[PBE+U] Sn5ZrCr4O15 (Cmm2): unit-cell parameter a = 5.497 Å, cell parameter along the b axis = 27.18 Å, lattice parameter c = 4.447 Å
[PET-OMat-S (machine-learned potential)] CoNiGeSi (Pmm2), (010) biaxial strain, ε = +1.2% (remark: doubtful: it relaxed to a cell whose proportions differ from the given one's by over 8%): strain energy per atom = 1.287 meV per atom, average of the two in-plane principal stresses (tension taken as positive) = 1.461 GPa
[DFT-PBEsol] wurtzite zinc telluride (P63mc), (0001) biaxial strain, ε = -1.5%: mean atomic volume = 27.4 Å^3/atom [experimental value: unstrained ZnTe (P63mc): volume = 27.59 Å³/atom (diffraction)]
[DFT-PBEsol] Zr2PbO3 (P-6m2), under 6 GPa pressure: mean atomic volume = 13.5 Å^3/atom
[WC] wurtzite GaN (P63mc): ΔHf = -0.77 eV/atom [experimental value: formation enthalpy = -100 kJ/mol, or -0.54 eV/atom]
[DFT-PBEsol] Na2CaOF2 (P4/mmm), (001) biaxial strain, ε = +1%: softest optical mode frequency at q = 0 (negative if unstable) = 106.4 1/cm, mean electronic dielectric constant ε∞ = 2.297, static refractive index n(0) averaged over directions = 1.516, birefringence (ne − no) = 0.054
[SevenNet-l3i5 (machine-learned potential)] ordered Na0.5Li0.5TaO3 (R3) (remark: without LO-TO splitting): highest phonon wavenumber at q = 0 (without LO–TO splitting) = 759 1/cm
[DFT-PBE] Zn3P2 (zinc phosphide) (Pn-3m), under 8 GPa pressure: mean atomic volume = 17.0 Å^3/atom [experimental value: Zn3P2 (P42/nmc) at ambient pressure: volume = 18.59 Å³/atom (diffraction)]
[DFT-PBE] PtAuZn2Ge2 (R-3m): ΔHf = -0.25 eV/atom
[DFT-r2SCAN] Pb2ZrTaO6 (P4/mmm): mean atomic volume = 13.9 Å^3/atom
[LDA (VWN)] hexagonal close-packed magnesium, under 1.5 GPa pressure (remark: doubtful): near-Fermi-level density of states (DOS, window half-width ≈ 0.2 eV) = 0.371 states/eV per atom
[DFT-PBE] PdIrSi2 (P21/m): density = 9.914 g/cm³, mean nearest-neighbour distance = 2.429 Å, unit-cell parameter a = 5.491 Å, cell parameter along the b axis = 3.534 Å, lattice parameter c = 6.125 Å, conventional-cell β = 90.68 deg
[LDA+SOC] InSb, sheet: electron work function = 4.54 eV
[revPBE] α-germanium telluride, (0001) biaxial strain, ε = +0.75% (remark: without LO-TO splitting): highest phonon wavenumber at q = 0 (without LO–TO splitting) = 154 1/cm [experimental value: unstrained GeTe (rhombohedral, R3m): highest zone-centre phonon = 122 cm⁻¹ (A1 mode, Raman)]
[DFT-r2SCAN] Ta2W3CN4 (P-6m2), +2% biaxial strain in the (11-20) plane: mean atomic volume = 10.9 Å^3/atom
[DFT-PBEsol] RuCoNiSi6 (I4mm), under 4.5 GPa pressure: near-Fermi-level density of states (DOS, window half-width ≈ 0.2 eV) = 0.343 states/eV per atom
[PBE+D3(BJ)] HfTaSe4 (P2/m): average Ta-site bond length (6 nearest neighbors) = 2.608 Å
[DFT-PBEsol] NaMgNdHg (F-43m), uniaxial [001] strain of +2%, laterally clamped (remark: not the ground state): near-Fermi-level density of states (DOS, window half-width ≈ 0.2 eV) = 2.364 states/eV per atom, mean Fermi velocity ⟨vF⟩ = 1.251 10⁵ m/s, spin polarization near the Fermi level = 58.00 %, largest local spin magnetic moment μ_spin = 3.298 μ_B, strain energy per atom = 0.902 meV per atom, uniaxial stress (tension positive) = 0.726 GPa
[DFT-PBE] Pb2BiNbO6 (Amm2), under uniaxial strain of +1% in the [001] direction: maximum first-shell Nb–neighbour separation r_max = 1.922 Å, average transverse strain = -0.155 %
[DFT-PBE] cubic CaTiO3 (Pm-3m): mean atomic volume = 11.8 Å^3/atom [experimental value: CaTiO3 (Pnma): volume = 11.18 Å³/atom (diffraction)]
[DFT-r2SCAN] ordered Sc0.5Al0.5N (P4/mmm): mean atomic volume = 10.0 Å^3/atom
[DFT-PBE] antifluorite dipotassium oxide: bulk elastic modulus = 34 GPa
[GW (G0W0 from PBE)] GeSi5 (P3m1), under 2 GPa pressure: computed minimum direct band gap = 1.967 eV
[DFT-PBE] RbOH (rubidium hydroxide) (Cmcm), (001) plane strained biaxially by +2%, remaining dimensions unchanged (remark: without LO-TO splitting): highest phonon wavenumber at q = 0 (without LO–TO splitting) = 3704 1/cm
[DFT-PBEsol] BiOF (bismuth oxyfluoride) (R-3m): ΔHf = -1.87 eV/atom
[DFT-PBEsol] RuFe4 (Fmmm), [001], [100] shear strain component = +3.6%: near-Fermi-level density of states (DOS, window half-width ≈ 0.2 eV) = 0.970 states/eV per atom, spin polarization near the Fermi level = 14.02 %, largest local spin magnetic moment μ_spin = 2.366 μ_B, strain energy per atom = 6.627 meV per atom, shear stress σs = 5.063 GPa
[WC] NiB (nickel monoboride) (P63/mmc), (0001) plane strained biaxially by +3%, remaining dimensions unchanged: near-Fermi-level density of states (DOS, window half-width ≈ 0.2 eV) = 0.579 states/eV per atom, mean Fermi velocity ⟨vF⟩ = 3.688 10⁵ m/s
[DFT-HSE06] ordered Bi2S1.5Te1.5, freestanding sheet, +0.8% in-plane biaxial strain: computed band gap = 0.92 eV
[MACE-MPA-0 (machine-learned potential)] CeOSe (F-43m): ΔHf = -1.95 eV/atom
[DFT-r2SCAN] Na5Cl4Br (I4/mmm): effective mass of electrons = 0.39 m₀
[DFT-PBE] cubic perovskite strontium stannate: mean atomic volume = 13.9 Å^3/atom [experimental value: SrSnO3 (Pnma): volume = 13.07 Å³/atom (diffraction)]
[DFT-PBE] CSi5N8 (R-3m): density = 3.834 g/cm³, mean nearest-neighbour distance = 1.800 Å, unit-cell parameter a = 5.467 Å, lattice parameter c = 13.28 Å, average C-site bond length (6 nearest neighbors) = 1.829 Å